Simulation summary

crystal & space group & case & method & calculated direct gap Eg,dir [eV] & experiment \\
\hline
AlGaInP₃ & Cm & (0 1 0) surface plane, 4.0 Å film & HSE06@PBE & 2.879 & - \\
B₂NP & R3m & (112̄0) surface plane, 7.2 Å film & HSE06@PBE & 1.776 & - \\
orthorhombic lanthanum scandate & Pnma & (1 0 0) surface plane, 5.8 Å film & PBEsol & 3.543 & bulk LaScO3 (Pnma): band gap = 6.0 eV (onset of optical conductivity) \\
W2Mo3S3Se7 & Cm & sheet, 1 layer & r2SCANh & 2.105 & - \\
PbSnTe₂ & P4/mmm & (1 1 0) surface plane, 13.0 Å film & HSE06@PBE & 1.074 & - \\
Ga2S2Se & Imm2 & (100) surface, 5.6 Å film & PBE & 1.755 & - \\
CaCd2As2 & P-3m1 & (11-20) surface, 6.7 Å film & PBE & 0.191 & - \\
GeO₄Si & Pmn2₁ & (1 0 0) surface plane, 5.6 Å film & PBEsol & 2.900 & - \\
GeSi & Imm2 & (1 0 0) surface plane, 5.9 Å film, hydrogen-capped & HSE06@PBE & 2.190 & - \\
bismuth selenoiodide & Pnma & (0 1 0) surface plane, 6.3 Å film & HSEsol & 2.098 & BiSeI (Pnma): smallest direct gap = 1.39 eV (film, room-temperature photoluminescence peak) \\
CaC2-II & C2/c & (010) surface, 4.1 Å film & PBE0@PBE & 5.778 & - \\
AlBN₂ & Cm & (0 1 0) surface plane, 8.2 Å film & PBE & 2.098 & - \\
tetragonal stannous oxide & - & two-dimensional crystal, 5 layers & r2SCAN+rVV10 & 1.901 & bulk SnO (P4/nmm): smallest direct gap = 2.27 eV \\
GeO₄Ti & Cmmm & - & PW91 & 1.237 & - \\
GaIn₂N₄Y & Cm & (0 1 0) surface plane, 7.1 Å film & HSE06@PBE & 1.865 & - \\
AgCu₃O₂ & - & (0001)-cut slab, about 12 Å thick (on the ordered crystal's own axes) & HSEsol & 2.080 & - \\